Simulation summary

HSE06 hybrid DFT gives α-cristobalite silicon dioxide (P41212) (+1% biaxial strain in the (001) plane, other dimensions held) a calculated smallest direct gap of 7.353 eV. In the lab, unstrained SiO2 (P42/mnm) shows an optical gap of 8.75 eV (single crystal, 290 K, optical absorption threshold).

r²SCAN+SOC predicts that ordered CsK1.5Na0.5H2F (C2) (+1% biaxial strain in the (001) plane) has a calculated smallest direct gap of 3.631 eV.

HSE12s gives 8H-silicon carbide (P63mc) (+1% biaxial strain in the (0001) plane, other dimensions held) a calculated smallest direct gap of 3.903 eV. In the lab, unstrained SiC (cubic, F-43m) shows a smallest direct gap of 6.0 eV (300 K).

PBEsol+D3(BJ) predicts that InSbF6 (C2/m) has a calculated smallest direct gap of 3.504 eV.